Calculated properties

formula & space group & system & functional & remark & calculated smallest direct gap [eV] & lab value \\
\hline
SrO & - & (101̄1)-cut slab, approximately 15 Å thick, with S on the outermost O sites & HSE06 & - & 2.325 & - \\
K₂HgGeSe₄(100) & I4̄2m, tetragonal & 11.9 Å thick & HISS & - & 3.001 & - \\
SnF3 & Fm-3m & - & HSEsol & - & 4.881 & - \\
NaYTl₂Cl₆(112̄0) & R3̄, rhombohedral & 11.3 Å thick & TM & - & 3.804 & - \\
CaI₂ & R3̄m, rhombohedral & free-standing 2D crystal, 1-layer & HSE06+D3 & - & 5.615 & - \\
Mg2CdZn2Se5 & Imm2 & (100) surface, 6.2 Å film & r²SCAN & - & 2.588 & - \\
LuCoH3 & Cmcm & (100) surface, 7.1 Å film & HSE06 & - & 0.710 & - \\
SrTcO₃ & - & (110)-cut slab, thickness t ≈ 10 Å (ordered-cell indices) & LDA & - & 0.654 & - \\
InAlS₃ & Cmc2₁, orthorhombic & free-standing 2D crystal, 3 ML & HSE06+D3 & - & 3.272 & - \\
KNa₂P(010) & Pmmn, orthorhombic & 6.4 Å thick & PBEsol+D3(BJ)-ATM & - & 0.484 & - \\
Be₂HgZnTe₄ & P3m1, trigonal & - & r2SCAN+SOC & - & 0.861 & - \\
Mg₂TaN₃(110) & C2/c, monoclinic & 14.9 Å thick & HSE06 & - & 2.962 & - \\
Ga4NAs2Sb & I-42m & - & HSE06 & - & 1.034 & - \\
ordered MoS₀.₅Te₁.₅ & Pmn2₁, orthorhombic & free-standing 2D crystal, 1-layer & mTASK & - & 1.322 & - \\
Ba2CdAsBi & Cmc21 & (110) surface, 13.7 Å film & HSE06 & - & 0.850 & - \\
Ba₄PI₅(100) & C2/m, monoclinic & 10.1 Å thick & PBEsol & - & 1.692 & - \\
LiSrAs(010) & Pnma, orthorhombic & 11.2 Å thick & r2SCAN+rVV10 & - & 1.292 & - \\
ScAgTe₂(112̄0) & R3m, rhombohedral & 8.4 Å thick & HSE06 & - & 1.835 & - \\
Pb₃Sn₂SeTe₄ & I4/mmm, tetragonal & - & HSE06 & - & 0.334 & - \\
Ga2Al3P5 & R3m & (11-20) surface, 5.8 Å film & HSE06 & - & 1.192 & - \\
Ca5Se4Te & I4/m & (001) surface, 11.9 Å film & PBEsol & - & 1.897 & - \\
Li6NCl3 & P-3m1 & (11-20) surface, 3.6 Å film & HSE06 & - & 2.242 & - \\
CoVO4 & C2/m & (100) surface, 11.0 Å film & r²SCAN & - & 1.036 & - \\
CdIn₄As₄Se & R3m, rhombohedral & - & r2SCAN+rVV10 & doubtful: the gap is so narrow that the bands may be crossed or inverted & 0.136 & - \\
BaSrPBr & R3m & (11-20) surface, 4.5 Å film & HSE06 & - & 1.893 & - \\
CaZnO2 & Pnma & (001) surface, 5.3 Å film & HISS & - & 4.802 & - \\
Cs₂NaScH₆ & - & (110)-cut slab, approximately 9 Å thick, with Br on the outermost H sites & HSE06 & - & 2.320 & - \\
AgAuAl₂O₄ & P6̄m2, hexagonal & - & PBEsol & - & 1.794 & - \\
In₂Ga₃As₂Sb₃(100) & Imm2, orthorhombic & 4.3 Å thick & HISS & - & 1.368 & - \\
LaTaN₂O(010) & Pbcm, orthorhombic & 5.6 Å thick & vdW-DF & - & 2.363 & bulk LaTaN2O (alloy, Imma): band gap = 2.0 eV (optical measurement) \\
PtS2 & P63mc & sheet, 1 layer & sX-LDA & - & 2.309 & - \\
YS₂ & C2/m, monoclinic & - & r²SCAN & - & 2.457 & - \\